First-principles data

compound, symmetry, case, functional, remark, result, measured
Cd2CsKPo2S, "Cm, monoclinic", -, DFT (PBEsol), -, bulk modulus 16 GPa, -
AgAlCd2Te4, "I-42m, tetragonal", P = 6 GPa, DFT (PBEsol), without LO-TO splitting, top zone-centre optical mode 342 cm⁻¹, -
Al3AsP2, "C222, orthorhombic", -, GFN1-xTB (tight binding), -, bulk modulus 69 GPa, -
CsIF2, P63/mmc, -, HSE06 hybrid DFT, -, calculated lowest direct band-gap energy E_dir 3.884 eV, -
3R-niobium(IV) selenide, "R3m, rhombohedral", uniaxial strain ε = -1% along [11-20], DFT-LDA, -, density of states within about 0.2 eV of the Fermi energy 0.864 states/eV per atom; average Fermi velocity 2.681 10⁵ m/s; strain energy per atom 1.013 meV atom⁻¹; tension-positive uniaxial stress -1.440 GPa, -
Al3InN5Sc, "R3m, rhombohedral", -, r2SCAN meta-GGA, -, lowest optical-branch frequency at the BZ center (negative for an imaginary mode) 71.28 cm⁻¹; ⟨ε_∞⟩ 5.247; direction-averaged n(0) 2.291, -
Ga2Se2Te, "Immm, orthorhombic", -, DFT-LDA, without LO-TO splitting, top zone-centre optical mode 218 cm⁻¹, -
Br2Cl2Li2Mg, "Cmmm, orthorhombic", -, HSE06 hybrid DFT, -, bulk modulus 24 GPa, -
GaRu2SiY, "I4mm, tetragonal", -, r2SCAN meta-GGA, -, resistivity ρ at 300 K 42.8 micro-ohm cm, -
CN2Nb3Ru, "Immm, orthorhombic", -, DFT (PBEsol), -, V/N 11.5 Å^3/atom, -
ordered HfTe0.5Se0.5, "Pc, monoclinic", -, r2SCAN meta-GGA, -, formation energy from the elements -0.96 eV atom⁻¹, -
Au6Ga3Nb2Ta, "Cmmm, orthorhombic", -, vdW-DF-C09, doubtful: it includes the strain energy of another functional's geometry, formation energy from the elements -0.13 eV atom⁻¹, -
Rh2SiZn, "P4/mmm, tetragonal", with the lattice vectors of Rh2ZnAl, DFT-LDA, -, density of states within about 0.2 eV of the Fermi energy 0.340 states/eV per atom; average Fermi velocity 4.943 10⁵ m/s, -
BiKSr, "F-43m, cubic", -, rSCAN, -, electron band mass 0.16 m₀, -
Pd2SnY, "Fm-3m, cubic", P = 2.5 GPa, AM05, -, calculated bandgap energy 0.00 eV, "Pd2SnY (Fm-3m) at ambient pressure: band gap 0 eV (a metal, no gap)"
CdSn4Te5, "I4, tetragonal", -, SevenNet-l3i5 (machine-learned potential), -, formation energy from the elements -0.30 eV atom⁻¹, -
Cu2InAlSeS3, P1, -, DFT (PBEsol), doubtful, ⟨ε_∞⟩ 8.930; direction-averaged n(0) 2.988, -
TiSe2I2, C2/m, on the lattice of ZrSe2I2, rVV10, -, lowest optical-branch frequency at the BZ center (negative for an imaginary mode) 42.86 cm⁻¹, -
reidite (zirconium(IV) silicate), -, -, DFT (PBEsol), -, formation energy from the elements -3.21 eV atom⁻¹, "ZrSiO4 (zircon, I41/amd): formation enthalpy -2034.2 kJ/mol, or -3.5138 eV/atom (298.15 K)"
Al7As5PSb, "R3m, rhombohedral", -, PET-OMat-S (machine-learned potential), -, formation energy from the elements -0.43 eV atom⁻¹, -
AlN, R3m, "+1.6% uniaxial strain along [0001], other dimensions held", HSE06 hybrid DFT, -, calculated bandgap energy 5.14 eV, "unstrained AlN (2H, P63mc): band gap 6.2 eV (300 K)"
Au5InSb, P4/mmm, -, optB86b-vdW, -, density of states within about 0.2 eV of the Fermi energy 0.328 states/eV per atom, -
PbZn3Se2STe, Cm, -, r2SCAN meta-GGA, doubtful, m_h* (harmonic average over directions) 0.735 m₀, -
RuTi3Zn4, "P4/mmm, tetragonal", -, MACE-MPA-0 (machine-learned potential), without LO-TO splitting, top zone-centre optical mode 224 cm⁻¹, -
MgGa2Ge, P4/mmm, -, MS-B86bl, -, formation energy from the elements -0.07 eV atom⁻¹, -
Al3LaPd4, "R-3m, rhombohedral", -, DFT (PBEsol), -, V/N 17.3 Å^3/atom, -
AlN2V4Zn, "P-6m2, hexagonal", -, DFT (PBEsol), -, "elastic constant C33 332.3 GPa; elastic constant C44 133.5 GPa; Voigt-Reuss-Hill Poisson ratio ν_VRH 0.221; longitudinal wave velocity of the polycrystalline aggregate 7.781 km s⁻¹; speed of sound (shear waves, polycrystal) 4.654 km s⁻¹; θ_D from elastic constants 682.0 K", -
MgNb2S6, "C2/m, monoclinic", -, r2SCAN meta-GGA, without LO-TO splitting, top zone-centre optical mode 500 cm⁻¹, -
Ga3LaNi, "I-4m2, tetragonal", -, HSE06 hybrid DFT, -, calculated bandgap energy 0.00 eV, -
indium monoantimonide (InSb), -, uniaxial strain ε = -2% along [110], DFT (PBEsol), without LO-TO splitting, top zone-centre optical mode 177 cm⁻¹, "unstrained InSb (zinc blende, F-43m): highest zone-centre phonon 180 cm⁻¹ (Raman spectroscopy)"
Cd3HgTe6Zn2, "P3m1, trigonal", -, DFT-LDA, -, formation energy from the elements -0.32 eV atom⁻¹, -
WRuAl2, P4/mmm, -, MS-B86bl, -, density of states within about 0.2 eV of the Fermi energy 0.706 states/eV per atom; average Fermi velocity 4.676 10⁵ m/s, -